Simulation summary

According to PBEsol, Al₂PN (#115) has a Hill-averaged shear modulus GH of 59.20 GPa, a modulus of elasticity (Hill average) of 153.3 GPa, a C11 of 196.8 GPa, a C12 of 80.11 GPa, a C13 of 102.1 GPa and a C33 of 160.1 GPa.

According to PBEsol, InBNP (#156) has a Hill-averaged shear modulus GH of 76.49 GPa, a modulus of elasticity (Hill average) of 193.2 GPa, a C11 of 250.5 GPa, a C12 of 71.45 GPa, a C13 of 55.71 GPa and a C33 of 371.0 GPa.

According to PBE, α-Li₂O has a Hill-averaged shear modulus GH of 67.94 GPa, a modulus of elasticity (Hill average) of 158.6 GPa, a C11 of 202.6 GPa, a C12 of 17.98 GPa, a C44 of 55.25 GPa and a Poisson's ratio νH in the Hill approximation of 0.168. Experiment gives it a Young's modulus of 140 GPa (ceramic), a C11 of 216 GPa, a C12 of 21.5 GPa (300 K, inelastic neutron scattering) and a C44 of 59 GPa (300 K, inelastic neutron scattering).

At the PBEsol level, rock-salt SrTe (#225) ((111) biaxial strain, ε = +3.6%) shows a Hill-averaged shear modulus GH of 20.05 GPa, a modulus of elasticity (Hill average) of 49.29 GPa, an elastic strain energy of 15.50 meV/atom, a direction-averaged in-plane stress σip (positive for tension) of 1.863 GPa and a Poisson's ratio νH in the Hill approximation of 0.229.

At the PBEsol level, zinc-blende HgS shows a Hill-averaged shear modulus GH of 15.45 GPa, a modulus of elasticity (Hill average) of 42.71 GPa, a C11 of 71.00 GPa, a C12 of 55.06 GPa, a C44 of 24.01 GPa and an ω_max(Γ) of the simulation cell of 270.5 1/cm. In experiments on it, the C11 is 81.3 GPa (cubic), the C12 is 62.2 GPa (cubic) and the C44 is 26.4 GPa (cubic).

At the PET-OMAD-S (machine-learned potential) level, alpha-Cr shows a Hill-averaged shear modulus GH of 92.89 GPa, a modulus of elasticity (Hill average) of 247.6 GPa, a C11 of 429.6 GPa, a C12 of 155.4 GPa, a C44 of 71.24 GPa and a Poisson's ratio νH in the Hill approximation of 0.333. Experimentally, it has a shear modulus of 117 GPa (bcc), a Young's modulus of 279 GPa (293 K), a C11 of 339.8 GPa (bcc, 298 K), a C12 of 67.8 GPa (bcc, single crystal, 298 K, adiabatic), a C44 of 100 GPa (bcc) and a Poisson's ratio of 0.21 (isotropic).

According to AM05, BaMg₂Sb₂ (#164) has a Hill-averaged shear modulus GH of 26.04 GPa, a modulus of elasticity (Hill average) of 64.18 GPa, a C11 of 75.25 GPa, a C12 of 23.88 GPa and a C13 of 22.88 GPa.

According to PBEsol, Mg₂Si (#225) (-0.75% uniaxial deformation along [110]) has a Hill-averaged shear modulus GH of 44.95 GPa, a modulus of elasticity (Hill average) of 107.0 GPa, an elastic strain energy of 0.463 meV/atom, a uniaxial tensile stress (negative in compression) of -0.843 GPa, a Poisson's ratio νH in the Hill approximation of 0.190 and a polycrystalline longitudinal sound velocity of 7.610 km s⁻¹. Measurements on unstrained Mg2Si (Fm-3m) find a shear modulus of 47.6 GPa (single crystal, isotropic average of measured single-crystal elastic constants) and a Poisson's ratio of 0.18. Measurements on unstrained Mg2Si (antifluorite, Fm-3m) find a Young's modulus of 120 GPa.

According to PBEsol, HgTe (F-43m) has a Hill-averaged shear modulus GH of 14.08 GPa, a modulus of elasticity (Hill average) of 38.01 GPa, a C11 of 52.59 GPa, a C12 of 36.82 GPa, a C44 of 20.75 GPa and an ω_max(Γ) of the simulation cell of 132.5 1/cm. Measurements on it find a shear modulus of 14.6 GPa (290 K, Hill average from single-crystal stiffnesses), a Young's modulus of 39.4 GPa (290 K, Hill average from single-crystal stiffnesses), a C11 of 53.6 GPa (zinc blende, 300 K), a C12 of 36.6 GPa (cubic) and a C44 of 21.1 GPa (single crystal).

At the PET-OMAD-S (machine-learned potential) level, B3 BeTe shows a Hill-averaged shear modulus GH of 38.52 GPa, a modulus of elasticity (Hill average) of 94.69 GPa, a C11 of 94.39 GPa, a C12 of 40.23 GPa, a C44 of 48.78 GPa and a Poisson's ratio νH in the Hill approximation of 0.229. Experimentally, BeTe (F-43m) has a C11 of 89 GPa (film, Raman frequencies of folded acoustic phonons).

At the PET-OMAD-S (machine-learned potential) level, zinc-blende BP (F-43m) (at 20 GPa) shows a Hill-averaged shear modulus GH of 148.5 GPa, a modulus of elasticity (Hill average) of 368.6 GPa, a C11 of 385.8 GPa, a C12 of 163.6 GPa, a C44 of 180.3 GPa and a Poisson's ratio νH in the Hill approximation of 0.241. When BP (F-43m) at ambient pressure is measured, the shear modulus is 136 GPa, the Young's modulus is 324 GPa, the C11 is 315 GPa (293 K), the C12 is 100 GPa (293 K) and the Poisson's ratio is 0.19. When BP (zincblende, F-43m) at ambient pressure is measured, the C44 is 160 GPa (298 K, Brillouin scattering).

At the GFN1-xTB (tight binding) level, Ti₃NbN₄ (#221) shows a Hill-averaged shear modulus GH of 116.2 GPa, a modulus of elasticity (Hill average) of 302.4 GPa, a C11 of 426.0 GPa, a C12 of 166.7 GPa, a C44 of 108.1 GPa and a Poisson's ratio νH in the Hill approximation of 0.301.

According to PBEsol, rock-salt SrO (at 3 gigapascals) has a Hill-averaged shear modulus GH of 63.37 GPa, a modulus of elasticity (Hill average) of 158.8 GPa, a C11 of 215.8 GPa, a C12 of 52.98 GPa and a C44 of 53.55 GPa. When SrO (Fm-3m) at ambient pressure is measured, the shear modulus is 58.7 GPa, the C11 is 168.2 GPa (single crystal, 240 K) and the C12 is 46 GPa (298 K). When SrO (cubic, Fm-3m) at ambient pressure is measured, the Young's modulus is 143 GPa (polycrystal, 293 K, isotropic average from single-crystal data). When SrO (rocksalt, Fm-3m) at ambient pressure is measured, the C44 is 55.6 GPa.

According to PBEsol, CaCN2 (R-3m) has a Hill-averaged shear modulus GH of 19.07 GPa, a modulus of elasticity (Hill average) of 52.74 GPa, a C11 of 103.9 GPa, a C12 of 38.03 GPa and a C13 of 56.87 GPa.

At the PET-OMAD-S (machine-learned potential) level, chalcopyrite GaAlAs₂ shows a Hill-averaged shear modulus GH of 36.82 GPa, a modulus of elasticity (Hill average) of 92.98 GPa, a C11 of 97.92 GPa, a C12 of 48.75 GPa, a C13 of 49.08 GPa and a C33 of 97.95 GPa.

At the PBEsol level, anatase TiO₂ shows a Hill-averaged shear modulus GH of 58.04 GPa, a modulus of elasticity (Hill average) of 158.1 GPa, a C11 of 356.8 GPa, a C12 of 155.7 GPa and a C13 of 149.4 GPa. In the lab, TiO2 (phase not stated) shows a Young's modulus of 280 GPa (typical, dense ceramic). In the lab, TiO2 (rutile, P42/mnm) shows a shear modulus of 112.4 GPa (298 K, isotropic average).

According to PBEsol, trigonal LiNbO₃ has a Hill-averaged shear modulus GH of 67.21 GPa, a modulus of elasticity (Hill average) of 169.0 GPa, a C11 of 202.4 GPa, a C12 of 61.22 GPa and a C13 of 71.46 GPa. Experiment gives LiNbO3 (R3c) a shear modulus of 66.2 GPa (trigonal, single crystal, 293 K, Hill average of single-crystal constants, adiabatic, resonance), a Young's modulus of 170 GPa, a C11 of 203 GPa (trigonal, 298 K), a C12 of 53 GPa (single crystal) and a C13 of 75.1 GPa (trigonal ferroelectric, point group 3m, single crystal, 298 K, impedance spectroscopy resonance).

According to PBEsol, CdZnS₂ (#115) has a Hill-averaged shear modulus GH of 24.25 GPa, a modulus of elasticity (Hill average) of 65.15 GPa, a C11 of 108.0 GPa, a C12 of 37.51 GPa and a C13 of 60.18 GPa.

At the SevenNet-0 (machine-learned potential) level, BN (#216) shows a Hill-averaged shear modulus GH of 237.9 GPa, a modulus of elasticity (Hill average) of 588.8 GPa, a C11 of 585.8 GPa, a C12 of 268.0 GPa, a C44 of 311.8 GPa and a Poisson's ratio νH in the Hill approximation of 0.238. Experimentally, it has a shear modulus of 410 GPa (zincblende, ceramic, resonance ultrasound spectroscopy with micromechanics correction), a Young's modulus of 850 GPa (cubic, ceramic, 298 K), a C11 of 820 GPa (cubic, 298 K), a C12 of 190 GPa (cubic, 298 K), a C44 of 480 GPa and a Poisson's ratio of 0.15 (cubic).

According to PET-OMAD-S (machine-learned potential), BaZn (Pm-3m) has a Hill-averaged shear modulus GH of 15.45 GPa, a modulus of elasticity (Hill average) of 37.94 GPa, a C11 of 39.66 GPa, a C12 of 15.00 GPa, a C44 of 17.97 GPa and a Poisson's ratio νH in the Hill approximation of 0.228.

At the PET-OMAD-S (machine-learned potential) level, MgZn₃Se₄ (#8) shows a Hill-averaged shear modulus GH of 22.11 GPa, a modulus of elasticity (Hill average) of 58.69 GPa, an ω_max(Γ) of the simulation cell of 307.1 1/cm, an enthalpy of mixing ΔH_mix from the P63mc end members ZnSe and MgSe of 13.09 meV/atom, a Poisson's ratio νH in the Hill approximation of 0.327 and a polycrystalline longitudinal sound velocity of 4.245 km s⁻¹.

According to GFN1-xTB (tight binding), AgI (#216) has a Hill-averaged shear modulus GH of 9.37 GPa, a modulus of elasticity (Hill average) of 26.16 GPa, a C11 of 49.87 GPa, a C12 of 37.87 GPa, a C44 of 12.63 GPa and a Poisson's ratio νH in the Hill approximation of 0.396. Experiment gives AgI (wurtzite, P63mc) a shear modulus of 4.39 GPa (298 K, Hill average of measured single-crystal constants, ultrasonic pulse). Experiment gives AgI (β, P63mc) a Young's modulus of 12 GPa and a Poisson's ratio of 0.4.

According to PET-OMAD-S (machine-learned potential), Mg₂SeS (#123) has a Hill-averaged shear modulus GH of 46.92 GPa, a modulus of elasticity (Hill average) of 114.8 GPa, an ω_max(Γ) of the simulation cell of 262.5 1/cm, an enthalpy of mixing ΔH_mix from the Fm3̄m end members MgS and MgSe of 21.34 meV/atom, a Poisson's ratio νH in the Hill approximation of 0.223 and a polycrystalline longitudinal sound velocity of 6.116 km s⁻¹.

According to PET-OMAD-S (machine-learned potential), Hf3TiB8 (P6/mmm) has a Hill-averaged shear modulus GH of 213.2 GPa, a modulus of elasticity (Hill average) of 488.0 GPa, a C11 of 557.3 GPa, a C12 of 49.17 GPa, a C13 of 124.8 GPa and a C33 of 363.1 GPa.

At the PBEsol level, Si₄GeC₃ (#215) shows a Hill-averaged shear modulus GH of 106.5 GPa, a modulus of elasticity (Hill average) of 261.9 GPa, an ω_max(Γ) of the simulation cell of 650.4 1/cm, an enthalpy of mixing ΔH_mix from the F4̄3m end members SiC and SiGe of 388.9 meV/atom, a Poisson's ratio νH in the Hill approximation of 0.230 and a Vickers hardness HV from an empirical formula of 16.08 GPa.

At the PET-OMat-S (machine-learned potential) level, NbZrTi₂N₄ (#123) shows a Hill-averaged shear modulus GH of 140.2 GPa, a modulus of elasticity (Hill average) of 357.0 GPa, a C11 of 445.4 GPa, a C12 of 222.1 GPa, a C13 of 123.8 GPa and a C33 of 530.9 GPa.

According to PBEsol, HgAl₂S₄ (#82) has a Hill-averaged shear modulus GH of 22.49 GPa, a modulus of elasticity (Hill average) of 57.00 GPa, a C11 of 58.92 GPa, a C12 of 27.44 GPa and a C13 of 34.02 GPa.

At the PBEsol level, Al₂PAs (#115) ((001) biaxial strain, ε = +4.5%) shows a Hill-averaged shear modulus GH of 40.72 GPa, a modulus of elasticity (Hill average) of 101.3 GPa, a C11 of 125.3 GPa, a C12 of 28.34 GPa and a C13 of 51.19 GPa.

According to LDA, α-alane (AlH₃) (at 1.5 gigapascals) has a Hill-averaged shear modulus GH of 53.38 GPa, a modulus of elasticity (Hill average) of 117.8 GPa, a C11 of 107.2 GPa, a C12 of -0.83 GPa and a C13 of 26.36 GPa.

At the MACE-MPA-0 (machine-learned potential) level, AgPdSn2 (P-3m1) shows a Hill-averaged shear modulus GH of 15.60 GPa, a modulus of elasticity (Hill average) of 43.24 GPa, a C11 of 77.16 GPa, a C12 of 62.04 GPa, a C13 of 42.66 GPa and a C33 of 120.9 GPa.

According to PBEsol, alpha-GeTe (#160) ((0001) biaxial strain, ε = -1.2%) has a Hill-averaged shear modulus GH of 35.59 GPa, a modulus of elasticity (Hill average) of 85.01 GPa, a C11 of 112.5 GPa, a C12 of 21.95 GPa and a C13 of 27.29 GPa. In experiments on unstrained GeTe (R3m), the shear modulus is 23.4 GPa (ultrasonic pulse-echo time of flight) and the Young's modulus is 50.9 GPa (resonant ultrasound spectroscopy at room temperature).

According to PET-OMAD-S (machine-learned potential), In₂PSb (#156) has a Hill-averaged shear modulus GH of 20.65 GPa, a modulus of elasticity (Hill average) of 54.44 GPa, a C11 of 78.14 GPa, a C12 of 39.29 GPa, a C13 of 28.87 GPa and a C33 of 99.55 GPa.